DFT results

According to HSE06, AuSc3O6(100) surface (P-1, No. 2) (9.6 Å thick film) has a calculated smallest direct gap of 3.816 eV.
At the r2SCAN+D3(BJ) level, GaInS3 (Cmc21, No. 36) shows a calculated smallest direct gap of 2.419 eV. As measured, GaInS3 (P61) has a band gap of 2.73 eV (imaging spectroscopic ellipsometry).
According to TASK, AlGaN2(010) surface (Pna21, No. 33) (9.4 Å thick film) has a calculated smallest direct gap of 3.877 eV.
According to HSE06, GaAgOS (P21/c, No. 14) has a calculated smallest direct gap of 1.766 eV.
At the HSE06 level, α-cristobalite SiO2 (P41212) shows a calculated smallest direct gap of 7.398 eV. Experimentally, SiO2 (P42/mnm) has an optical gap of 8.75 eV (single crystal, 290 K, optical absorption threshold).
According to LDA, Ga3P2As(010) surface (Cc, No. 9) (5.8 Å thick film) has a calculated smallest direct gap of 0.662 eV.
At the r2SCAN level, PtTl2Cl6(111) surface (Fm-3m, No. 225) (5.6 Å thick film) shows a calculated smallest direct gap of 2.086 eV.
According to HSE06, the (010) surface of BaS3 (Aea2) (8.6 Å film) has a calculated smallest direct gap of 2.619 eV. Measurements on BaS3 (P-421m) find an optical gap of 2.6 eV (give or take 0.1, at room temperature, from a Tauc plot of transmittance, on a polycrystalline film).
According to r2SCAN, the (010) surface of SnO (P212121) (10.9 Å film) has a calculated smallest direct gap of 1.525 eV. When bulk SnO (P4/nmm) is measured, the smallest direct gap is 2.27 eV.
At the GAM level, Ni2La2AsP(11-20) surface (P-6m2, No. 187) (4.1 Å thick film) shows a calculated smallest direct gap of 0.314 eV.
According to HSE12, the (10-11) surface of AlP3 (R-3m) (10.2 Å film) has a calculated smallest direct gap of 1.699 eV.
At the r2SCAN level, cubic MgO2(110) surface (5.1 Å thick film) shows a calculated smallest direct gap of 2.606 eV. In experiments on MgO2 (Pa-3), the optical gap is 4.41 eV (nanostructure, UV-Vis absorption).
According to r2SCAN, AlInSb2 (P-4m2, No. 115) has a calculated smallest direct gap of 0.894 eV.
According to SCAN+rVV10, the (010) surface of CaMg2S3 (Immm) (5.4 Å film) has a calculated smallest direct gap of 3.797 eV.
At the HSEsol level, Ge3SSeTe (Cm) shows a calculated smallest direct gap of 0.551 eV.
At the HSE06 level, Cs2TeCl4I2 (I4/mmm, No. 139) shows a calculated smallest direct gap of 2.782 eV and a hole mass (harmonic mean over directions) of 1.528 m_e.
At the HSE12 level, the (010) surface of BaZnO2 (Pna21) (11.0 Å film) shows a calculated smallest direct gap of 3.944 eV.
At the r2SCAN+D3(BJ) level, a 2D sheet of LuSbI6 (C2, No. 5) (3 monolayers) shows a calculated smallest direct gap of 2.818 eV.
According to HISS+SOC, PbCs2F6(11-20) surface (P-3m1, No. 164) (12.8 Å thick film) has a calculated smallest direct gap of 6.500 eV.
At the PBEsol level, Cu2O (Cmcm) shows a calculated smallest direct gap of 1.017 eV. Experimentally, Cu2O (cuprite, Pn-3m) has a band gap of 2.1 eV.
At the r2SCAN+rVV10 level, a 2D sheet of TiHf3S4Se4 (Pm, No. 6) (2 monolayers) shows a calculated smallest direct gap of 0.565 eV.
At the TM level, LaBaNO (R3m, No. 160) shows a calculated smallest direct gap of 0.911 eV.
At the HISS+SOC level, NbLiO2 (R3m, No. 160) shows a calculated smallest direct gap of 2.704 eV.
According to optB88-vdW, the (100) surface of BaI4 (P-1) (11.5 Å film) has a calculated smallest direct gap of 1.503 eV.